DFT results

ordered YIn<sub>0.5</sub>Ga<sub>0.5</sub>O<sub>3</sub> (space group #164) by DFT (PBEsol) → E<sub>f</sub> -2.39 eV/atom
mercury(I) bromide (space group #225) by PET-OMAD-S (machine-learned potential) (remark: doubtful: it includes the strain energy of another functional's geometry) → E<sub>f</sub> -0.26 eV/atom [experiment: Hg2Br2 (I4/mmm): formation enthalpy = -206.9 kJ/mol, or -0.5361 eV/atom (compiled standard thermodynamic table)]
orthorhombic dibarium silicate, biaxially strained by -0.75% in the (010) plane by DFT (PBEsol) → a-axis lattice constant 7.401 Å, unit-cell edge length b 5.791 Å, lattice parameter c 10.12 Å, density ρ 5.617 g/cc, mean nearest-neighbor separation 1.921 Å, distance from barium to the closest atom in its first coordination shell 2.572 Å [experiment: Ba2SiO4 (Pnma): a = 7.507, b = 5.811, c = 10.22 Å (powder XRD, on the paper's own axes); unstrained Ba2SiO4 (Pnma): density = 5.4 g/cm³]
ordered In<sub>0.2</sub>Ga<sub>0.8</sub>Sb (space group #119) by PET-OMAD-S+D3(BJ) (machine-learned potential) → atomic volume 28.6 Å³/atom
W<sub>3</sub>Ta<sub>2</sub>Ge<sub>5</sub>Si<sub>5</sub> (space group #8), [010] axis strained uniaxially by -3.6% by r2SCAN meta-GGA → calculated bandgap 0.00 eV
α-calcium pentafluoroaluminate by DFT (PBE) → a-axis lattice constant 8.819 Å, unit-cell edge length b 6.409 Å, lattice parameter c 7.441 Å, density ρ 2.824 g/cc, mean nearest-neighbor separation 1.876 Å, lattice parameter β (conventional cell) 115.0 degrees [experiment: a = 8.712, b = 6.317, c = 7.349 Å (room-temperature structure refinement, on the paper's own axes)]
L12 Pt3Sn (space group Pm-3m) by DFT (PBE) → a-axis lattice constant 4.060 Å, density ρ 17.47 g/cc, mean nearest-neighbor separation 2.871 Å [experiment: a = 4 Å (L1_2)]
ordered PbTe<sub>0.5</sub>S<sub>0.5</sub> (space group #123) by PET-OMat-S (machine-learned potential) → single-crystal elastic constant C44 12.73 GPa, Voigt-Reuss-Hill Poisson ratio ν<sub>VRH</sub> 0.291, longitudinal acoustic velocity (polycrystalline average) 3.190 km s⁻¹, v<sub>t</sub> (polycrystal) 1.731 km s⁻¹, Debye characteristic temperature from elastic data 182.0 K
CoTiAl2 (space group R3m) by DFT (PBEsol) → D(E) averaged from about 0.2 eV below to about 0.2 eV above E<sub>F</sub> 0.978 states/eV per atom, mean Fermi speed 2.191 10⁵ m/s, direction-averaged Drude plasma frequency 3.613 eV, in-plane Drude plasma frequency 3.811 eV, c-axis Drude plasma frequency 3.180 eV, mean ρ<sub>0</sub> × λ over crystal directions 11.31 10⁻¹⁶ Ω m²
NaI (space group Fm-3m) by GW (G0W0@LDA) → calculated E<sub>g</sub> (direct) 5.671 eV [experiment: band gap = 5.86 eV]
ordered AlSe<sub>0.5</sub>S<sub>0.5</sub>, freestanding sheet by HSE06 hybrid DFT → electron affinity χ 3.77 eV
15R-ZnS (space group R3m) by DFT (PBEsol) → directional harmonic mean hole mass ⟨1/m<sub>h</sub>*⟩⁻¹ 0.390 m_0 [experiment: ZnS (phase not stated): hole mass = 0.59 m_e]
Ga2PI (space group R3m) by rev-vdW-DF2 → directional harmonic mean hole mass ⟨1/m<sub>h</sub>*⟩⁻¹ 0.388 m_0
ZrTiCN (space group #123) by DFT-LDA → atomic volume 10.9 Å³/atom
BiSb<sub>3</sub>SeTe<sub>5</sub> (space group #160), [001] axis strained uniaxially by -0.75% by PBE+D3(BJ) → atomic volume 30.9 Å³/atom
In4TeSe2S (space group P3m1) by PBE+D3(BJ) → calculated E<sub>g</sub> (direct) 0.276 eV
AuPt (space group #187), biaxially strained by +2.25% in the (0001) plane by DFT (PBE) (remark: doubtful) → D(E) averaged from about 0.2 eV below to about 0.2 eV above E<sub>F</sub> 0.601 states/eV per atom, E(ε) − E(0) 14.15 meV per atom
CaPb3I8, sheet, +3% biaxial strain in its plane by r2SCAN+rVV10 → ionization potential 6.78 eV
fluorite-type cobalt disilicide, biaxially strained by -3% in the (001) plane by GFN1-xTB (tight binding) → atomic volume 13.5 Å³/atom [experiment: unstrained CoSi2 (Fm-3m): volume = 12.87 Å³/atom (diffraction)]
In<sub>2</sub>B<sub>5</sub>AlN<sub>8</sub> (space group #156), biaxially strained by +2% in the (0001) plane by DFT-LDA → D(E) averaged from about 0.4 eV below to about 0.4 eV above E<sub>F</sub> 0.045 states/eV per atom
ordered CuS<sub>0.5</sub>Te<sub>0.5</sub> (space group #8) by MACE-MPA-0 (machine-learned potential) (remark: doubtful) → bulk modulus B<sub>0</sub> 59 GPa
SbGa<sub>4</sub>AlN<sub>6</sub> (space group #156) by r2SCAN meta-GGA (remark: doubtful) → D(E) averaged from about 0.4 eV below to about 0.4 eV above E<sub>F</sub> 0.206 states/eV per atom
LiCo6P4 (space group P-6m2) by SevenNet-0 (machine-learned potential) → atomic volume 11.2 Å³/atom
ordered In<sub>0.5</sub>Ga<sub>0.5</sub>As<sub>0.5</sub>Sb<sub>0.5</sub> (space group #156), +1.6% (10-10) biaxial strain, out-of-plane dimension fixed by DFT-LDA → mean nearest-neighbor separation 2.606 Å, distance from indium to the closest atom in its first coordination shell 2.636 Å, longest In–neighbour distance in the first coordination sphere 2.728 Å